Calculated properties

| crystal | symmetry | case | theory | remark | highest optical phonon frequency at Γ [cm-1] | experimental value |
|---|---|---|---|---|---|---|
| Cd7SeTe6 | R3m | - | DFT (PBEsol) | without LO-TO splitting | 183 | - |
| Zr6AuP2 | P-62m | - | PET-OMat-S (machine-learned potential) | without LO-TO splitting | 279 | - |
| TlAuI2 | C2/m | +1% [001] uniaxial strain | DFT (PBEsol) | without LO-TO splitting | 201 | - |
| CdLuAsS | R3m | - | PET-MAD-S 1.6 (machine-learned potential) | without LO-TO splitting | 290 | - |
| NiBi2 | C2/m | external pressure of 1 GPa | DFT (PBEsol) | without LO-TO splitting | 220 | - |
| SrPtP2 | P2/m | lattice parameters set to SrPtAs2 values | HSE06 hybrid DFT | without LO-TO splitting | 346 | - |
| SnGe4Se4Te | R3m | - | r2SCAN meta-GGA | without LO-TO splitting | 204 | - |
| Na2MgSiSe4 | I-42m | - | DFT (PBEsol) | without LO-TO splitting | 409 | - |
| NbMoS3Se | P3m1 | - | HSE06+D3(BJ) | without LO-TO splitting | 455 | - |
| KPbIrH6 | F-43m | - | DFT (PBEsol) | without LO-TO splitting | 1985 | - |
| FeNi3Al4 | P4/mmm | +2.4% biaxial strain in the (100) plane | PET-OMAD-S (machine-learned potential) | without LO-TO splitting | 364 | - |
| CoPtNi | Imm2 | - | DFT (PBEsol) | without LO-TO splitting | 236 | - |
| cubic silicon nitride | - | under biaxial strain of +3% in the (111) plane | r2SCAN meta-GGA | without LO-TO splitting | 918 | unstrained Si3N4 (beta, P63/m): highest zone-centre phonon 1045 cm⁻¹ (ceramic, 300 K, micro-Raman) |
| ScIrNiIn | F-43m | - | optPBE-vdW | without LO-TO splitting | 232 | - |
| Zn2Sn2AsBiSb2 | C2 | - | r2SCAN meta-GGA | without LO-TO splitting | 225 | - |
| Mo2Cr3Fe | R-3m | external pressure of 4 GPa | DFT (PBEsol) | without LO-TO splitting | 404 | - |
| Al5P4Sb | I-4 | under biaxial strain of -1.5% in the (001) plane | r2SCAN meta-GGA | without LO-TO splitting | 439 | - |
| RbPdH3 | P63/mmc | - | r2SCAN meta-GGA | without LO-TO splitting | 1443 | - |
| TaAu | Cmcm | - | PET-OMat-S (machine-learned potential) | without LO-TO splitting | 174 | - |
| Na2HgTe2 | I4/mmm | - | MACE-MPA-0 (machine-learned potential) | without LO-TO splitting | 192 | - |
| Sc2AlIn | Fm-3m | - | BEEF-vdW | without LO-TO splitting | 242 | - |
| NaCdSb | P4/nmm | - | PET-OMat-S (machine-learned potential) | without LO-TO splitting | 139 | - |
| K2CaH3F | Immm | - | r2SCAN meta-GGA | without LO-TO splitting | 1283 | - |
| PbSn | R-3m | - | r2SCAN meta-GGA | without LO-TO splitting | 163 | - |
| MnPt8 | I4/mmm | +2.25% shear strain between [100] and [001] | MACE-MPA-0 (machine-learned potential) | without LO-TO splitting | 200 | - |
| Na2CdSTe | P3m1 | - | SOGGA | without LO-TO splitting | 259 | - |
| YGa4AlN6 | P3m1 | - | PET-OMAD-S (machine-learned potential) | without LO-TO splitting | 746 | - |
| AgAlSnS4 | I-4 | -0.8% biaxial strain in the (001) plane | r2SCAN meta-GGA | without LO-TO splitting | 446 | - |
| WSn2 | I4/mcm | - | DFT (PBEsol) | without LO-TO splitting | 197 | - |
| HgPbCl6 | R-3 | - | r2SCAN meta-GGA | without LO-TO splitting | 265 | - |
| NbWV4 | F-43m | - | HSE06 hybrid DFT | without LO-TO splitting | 414 | - |
| orthorhombic germanium selenide | - | -1% [010] uniaxial strain | r2SCAN+rVV10 | without LO-TO splitting | 238 | unstrained GeSe (gamma, hexagonal layered, P63mc): highest zone-centre phonon 269 cm⁻¹ (Raman spectroscopy) |